First-principles data

monoclinic Ga₃SbN₄ in No. 8 by DFT (PBEsol) (remark: doubtful: the gap is so narrow that the bands may be inverted) → mean electron mass 0.35 m_e
2H-MoSe2 in P63/mmc, at 1 GPa by rev-vdW-DF2 → bulk modulus 58 GPa; vs experiment: MoSe2 (P63/mmc) at ambient pressure: bulk modulus 45.7 GPa
tetragonal Ga₂Al₂PAs₃ in No. 115, (001) plane strained biaxially by +0.5% by r2SCAN+D3(BJ)-ATM → mean electronic relative permittivity 9.398, long-wavelength refractive index (mean over directions) 3.066
rock-salt SnSe in No. 225, +0.75% [001] uniaxial strain by PET-OMat-S (machine-learned potential) → volume 28 Å³/atom; vs experiment: unstrained SnSe (Fm-3m): volume 27.27 Å³/atom (diffraction)
Sn3SSe2 in I4/mmm by DFT (PBEsol) → volume 25 Å³/atom
Al3GaO6 in Cm, -3% biaxial strain in the (010) plane by DFT (PBEsol) → lowest optical phonon at the zone centre (negative if imaginary) 155.5 cm⁻¹
CoNiGe2Si2 in R-3m by DFT (PBEsol) → lattice constant a 3.865 Å, lattice constant c 19.09 Å, density 6.436 g/cm³, mean distance to the nearest neighbour 2.341 Å
monoclinic RuNi₃Ge₂Si₂ in No. 6 by DFT (PBEsol) → density 7.731 g/cm³, mean distance to the nearest neighbour 2.335 Å, lattice constant a 5.522 Å, lattice constant b 3.094 Å, lattice constant c 6.016 Å, β of the conventional cell 90.04 °
ZrSiC2 in R3m, at 5 GPa by DFT (PBEsol) → change in volume -2.816 %
rhombohedral Al₃NO₃ in No. 166, +2% strain along the [0001] axis, no transverse cell relaxation by HSE06@PBE → calculated smallest direct gap 5.628 eV
trigonal gallium aluminum nitride GaAlN₂ in No. 156, (0001) plane strained biaxially by -3% by DFT (PBEsol) → lowest optical phonon at the zone centre (negative if imaginary) 80.66 cm⁻¹, mean electronic relative permittivity 5.089, long-wavelength refractive index (mean over directions) 2.256, birefringence (extraordinary less ordinary index) 0.075; vs experiment: Al0.5Ga0.5N (alloy, P63mc): electronic permittivity 4.4 (film, in the basal plane, infrared ellipsometry)
cubic sodium lanthanum zirconium oxide NaLaZr₂O₆ in No. 225 by GW (G0W0 from PBE) (remark: doubtful: the step to a band edge, which was taken from another method's bands, may not hold here) → calculated band gap 4.0 eV
rhombohedral Pb₂SSe in No. 166 by DFT (PBEsol) (remark: without LO-TO splitting) → top optical phonon 189 cm-1
monoclinic tantalum tungsten silicide Ta₃WSi₂ in No. 5, [001]–[010] shear strain: +1.2% by DFT (r2SCAN) → calculated band gap 0.0 eV
trigonal intermetallic CuAl₃ in No. 164 by DFT (PBE) → bulk modulus 93 GPa
orthorhombic intermetallic NiZnSn₈ in No. 21, (100) plane strained biaxially by +1.5% by DFT (r2SCAN) → density of states within about 0.2 eV of the Fermi level 0.455 states/eV per atom
trigonal intermetallic IrPtCo₂Cu₂ in No. 156, +1% [0001] uniaxial strain by SevenNet-l3i5 (machine-learned potential) → energy relative to the unstrained cell 1.033 meV/atom, uniaxial stress, positive in tension 2.585 GPa
rhombohedral lanthanum scandium oxide La₅ScO₉ in No. 146 by hybrid DFT (HSE06) → calculated band gap 5.3 eV
rhombohedral AlNbCSi in No. 160 by SevenNet-l3i5 (machine-learned potential) (remark: doubtful: it relaxed to a cell whose proportions differ from the given one's by over 8%) → bulk modulus 175 GPa
fluorite-type PtGa₂ by rSCAN (remark: doubtful: it includes the strain energy of another functional's geometry) → energy of formation -0.6 eV/atom
rhombohedral VNbSiN in No. 160 by DFT (r2SCAN) → energy of formation -0.7 eV/atom
orthorhombic intermetallic Fe₄Co in No. 69, +3% strain along the [100] axis, no transverse cell relaxation by DFT (PBEsol) → net moment 2.2 μB/atom
Ge2Si3C5 in P3m1, -3% biaxial strain in the (0001) plane by DFT (PBE) → calculated band gap 1.6 eV
orthorhombic GeSi₃O₈ in No. 65 by PET-OMat-S (machine-learned potential) → lowest optical phonon at the zone centre (negative if imaginary) 184.6 cm⁻¹